In experiments on unstrained PbSnO3 (Fd-3m), the volume is 15.39 Å³/atom (diffraction). lead metastannate (PbSnO3) in I4/mcm (-0.75% (001) biaxial strain) was studied in r²SCAN, where its atomic volume equals 13.4 A^3/atom.
Within r²SCAN, ordered AlP0.25As0.25Sb0.5 in I-42m is found to have an electron band mass of 0.32 m_e.
Nb3GaN in Cmcm (-1.6% (001) biaxial strain) was studied in optB88-vdW, where its density of states within about 0.2 eV of the Fermi energy equals 0.502 states/eV per atom.
WPt7 in I4/mmm was studied in EAM (force field), where its incompressibility equals 242 GPa.